First-principles data

1. TaNi6In (P4/mmm, No. 123): r2SCAN phonon contribution to the basal-plane electrical resistivity at 300 K 12.89 μΩ-cm, phonon resistivity ρph parallel to c at T = 300 K 15.01 μΩ-cm, EPC constant λ 0.059, mean free path of electrons at 300 K 35.34 nm
2. TaZrCN (P63mc): r2SCAN phonon contribution to the basal-plane electrical resistivity at 300 K 25.96 μΩ-cm, phonon resistivity ρph parallel to c at T = 300 K 80.35 μΩ-cm, EPC constant λ 0.587, mean free path of electrons at 300 K 6.197 nm
3. Zr2C (R-3m): PBEsol phonon contribution to the basal-plane electrical resistivity at 300 K 18.14 μΩ-cm, phonon resistivity ρph parallel to c at T = 300 K 36.58 μΩ-cm, EPC constant λ 0.313, mean free path of electrons at 300 K 7.610 nm
4. Ti4GeSi (I422, No. 97): r2SCAN phonon contribution to the basal-plane electrical resistivity at 300 K 38.44 μΩ-cm, phonon resistivity ρph parallel to c at T = 300 K 18.77 μΩ-cm, EPC constant λ 0.258, mean free path of electrons at 300 K 7.690 nm
5. TaAu5 (P4/mmm): PBEsol (remark: doubtful) phonon contribution to the basal-plane electrical resistivity at 300 K 9.739 μΩ-cm, phonon resistivity ρph parallel to c at T = 300 K 16.55 μΩ-cm, EPC constant λ 0.365
6. ScTiN (P-6m2, No. 187): r2SCAN phonon contribution to the basal-plane electrical resistivity at 300 K 30.29 μΩ-cm, phonon resistivity ρph parallel to c at T = 300 K 36.25 μΩ-cm, EPC constant λ 0.159, mean free path of electrons at 300 K 10.03 nm
7. YPt2Al (P63/mmc): r2SCAN phonon contribution to the basal-plane electrical resistivity at 300 K 16.48 μΩ-cm, phonon resistivity ρph parallel to c at T = 300 K 22.71 μΩ-cm, EPC constant λ 0.361, mean free path of electrons at 300 K 8.257 nm
8. Ag2LaAs2 (P-3m1), on the lattice of Mg2LaAs2: r2SCAN phonon contribution to the basal-plane electrical resistivity at 300 K 26.66 μΩ-cm, phonon resistivity ρph parallel to c at T = 300 K 30.03 μΩ-cm, EPC constant λ 0.331, mean free path of electrons at 300 K 6.816 nm
9. IrPt (P4/mmm, No. 123): r2SCAN phonon contribution to the basal-plane electrical resistivity at 300 K 9.560 μΩ-cm, phonon resistivity ρph parallel to c at T = 300 K 8.239 μΩ-cm, EPC constant λ 0.559, mean free path of electrons at 300 K 4.921 nm
10. MoRu2Ni (P-6m2), at 6 GPa: r2SCAN phonon contribution to the basal-plane electrical resistivity at 300 K 23.61 μΩ-cm, phonon resistivity ρph parallel to c at T = 300 K 32.27 μΩ-cm, EPC constant λ 0.821, mean free path of electrons at 300 K 2.550 nm
11. NbPdGa (I4mm): r2SCAN phonon contribution to the basal-plane electrical resistivity at 300 K 14.40 μΩ-cm, phonon resistivity ρph parallel to c at T = 300 K 17.14 μΩ-cm, EPC constant λ 0.313, mean free path of electrons at 300 K 12.26 nm
12. PdAgSn4 (P4/mmm, No. 123): PBEsol phonon contribution to the basal-plane electrical resistivity at 300 K 17.52 μΩ-cm, phonon resistivity ρph parallel to c at T = 300 K 14.05 μΩ-cm, EPC constant λ 0.577, mean free path of electrons at 300 K 7.671 nm
13. D019 Ni3Sn: r2SCAN phonon contribution to the basal-plane electrical resistivity at 300 K 17.21 μΩ-cm, phonon resistivity ρph parallel to c at T = 300 K 7.023 μΩ-cm, EPC constant λ 0.161, mean free path of electrons at 300 K 12.26 nm [measured: resistivity 6.5 μΩ cm (single crystal, 300 K, resistivity with current along c)]
14. AlB2-type vanadium diboride: PBEsol phonon contribution to the basal-plane electrical resistivity at 300 K 8.200 μΩ-cm, phonon resistivity ρph parallel to c at T = 300 K 6.155 μΩ-cm, EPC constant λ 0.298, mean free path of electrons at 300 K 10.11 nm [measured: resistivity 13 μΩ cm (295 K, handbook value)]
15. AlB2P3 (P3m1, No. 156), 7.5 GPa: PBEsol phonon contribution to the basal-plane electrical resistivity at 300 K 73.16 μΩ-cm, phonon resistivity ρph parallel to c at T = 300 K 139.3 μΩ-cm, EPC constant λ 0.397, mean free path of electrons at 300 K 5.213 nm
16. La2Ag3NiAl2 (P3m1, No. 156), constrained to the La2Pd3NiAl2 lattice: r2SCAN phonon contribution to the basal-plane electrical resistivity at 300 K 32.10 μΩ-cm, phonon resistivity ρph parallel to c at T = 300 K 137.8 μΩ-cm, EPC constant λ 0.683, mean free path of electrons at 300 K 3.923 nm
17. Hf3ZrV2N6 (P-6m2): r2SCAN phonon contribution to the basal-plane electrical resistivity at 300 K 111.0 μΩ-cm, phonon resistivity ρph parallel to c at T = 300 K 110.1 μΩ-cm, EPC constant λ 0.893, mean free path of electrons at 300 K 1.562 nm
18. ZrNi2Si2 (I4/mmm, No. 139): PBEsol phonon contribution to the basal-plane electrical resistivity at 300 K 15.42 μΩ-cm, phonon resistivity ρph parallel to c at T = 300 K 8.601 μΩ-cm, EPC constant λ 0.281, mean free path of electrons at 300 K 8.666 nm
19. Zr2AgAl (I4/mmm), on the lattice of Zr2ZnAl: PBEsol phonon contribution to the basal-plane electrical resistivity at 300 K 18.32 μΩ-cm, phonon resistivity ρph parallel to c at T = 300 K 37.35 μΩ-cm, EPC constant λ 0.484, mean free path of electrons at 300 K 4.795 nm
20. NbPtGe (P6_3mc, No. 186): PBEsol (remark: doubtful) phonon contribution to the basal-plane electrical resistivity at 300 K 142.3 μΩ-cm, phonon resistivity ρph parallel to c at T = 300 K 128.0 μΩ-cm, EPC constant λ 1.516, mean free path of electrons at 300 K 1.262 nm [measured: NbPtGe (Pnma): resistivity 195 μΩ cm (polycrystal, 300 K, four-probe)]
21. Zr2GaC (R-3m, No. 166): r2SCAN phonon contribution to the basal-plane electrical resistivity at 300 K 17.60 μΩ-cm, phonon resistivity ρph parallel to c at T = 300 K 54.65 μΩ-cm, EPC constant λ 0.363, mean free path of electrons at 300 K 7.988 nm
22. Ta3Mo3Sb2 (R32): r2SCAN phonon contribution to the basal-plane electrical resistivity at 300 K 29.75 μΩ-cm, phonon resistivity ρph parallel to c at T = 300 K 28.65 μΩ-cm, EPC constant λ 0.475, mean free path of electrons at 300 K 4.897 nm
23. Zr3RuAl3Sn2 (P-62m, No. 189): r2SCAN phonon contribution to the basal-plane electrical resistivity at 300 K 76.65 μΩ-cm, phonon resistivity ρph parallel to c at T = 300 K 97.64 μΩ-cm, EPC constant λ 0.590, mean free path of electrons at 300 K 3.029 nm
24. Zr2TiVN4 (P3m1, No. 156): r2SCAN phonon contribution to the basal-plane electrical resistivity at 300 K 163.0 μΩ-cm, phonon resistivity ρph parallel to c at T = 300 K 50.67 μΩ-cm, EPC constant λ 0.893, mean free path of electrons at 300 K 1.931 nm
25. Ti2Rh (I4/mmm, No. 139): r2SCAN phonon contribution to the basal-plane electrical resistivity at 300 K 8.214 μΩ-cm, phonon resistivity ρph parallel to c at T = 300 K 16.00 μΩ-cm, EPC constant λ 0.160, mean free path of electrons at 300 K 15.77 nm
26. Ta4InC2P (P-6m2, No. 187): r2SCAN phonon contribution to the basal-plane electrical resistivity at 300 K 19.18 μΩ-cm, phonon resistivity ρph parallel to c at T = 300 K 45.48 μΩ-cm, EPC constant λ 0.476, mean free path of electrons at 300 K 6.084 nm
27. HfTiInN (P-3m1): r2SCAN phonon contribution to the basal-plane electrical resistivity at 300 K 28.16 μΩ-cm, phonon resistivity ρph parallel to c at T = 300 K 75.33 μΩ-cm, EPC constant λ 0.375, mean free path of electrons at 300 K 7.145 nm
28. MoAlSi (P3_212, No. 153), constrained to the TaAlSi lattice: PBEsol phonon contribution to the basal-plane electrical resistivity at 300 K 84.74 μΩ-cm, phonon resistivity ρph parallel to c at T = 300 K 37.07 μΩ-cm, EPC constant λ 0.419, mean free path of electrons at 300 K 3.637 nm
29. Pd3Al2 (I4/mmm, No. 139): r2SCAN phonon contribution to the basal-plane electrical resistivity at 300 K 5.953 μΩ-cm, phonon resistivity ρph parallel to c at T = 300 K 9.140 μΩ-cm, EPC constant λ 0.291, mean free path of electrons at 300 K 16.52 nm
30. IrCuZn4Si2 (P-6m2, No. 187): PBEsol (remark: doubtful) phonon contribution to the basal-plane electrical resistivity at 300 K 16.83 μΩ-cm, phonon resistivity ρph parallel to c at T = 300 K 90.68 μΩ-cm, EPC constant λ 0.854, mean free path of electrons at 300 K 7.015 nm
31. MgZr2C (R-3m, No. 166): r2SCAN phonon contribution to the basal-plane electrical resistivity at 300 K 20.67 μΩ-cm, phonon resistivity ρph parallel to c at T = 300 K 34.07 μΩ-cm, EPC constant λ 0.202, mean free path of electrons at 300 K 12.03 nm
32. Ru2Cu (I4/mmm, No. 139), constrained to the Ru2Pt lattice: r2SCAN phonon contribution to the basal-plane electrical resistivity at 300 K 8.961 μΩ-cm, phonon resistivity ρph parallel to c at T = 300 K 15.61 μΩ-cm, mean free path of electrons at 300 K 6.596 nm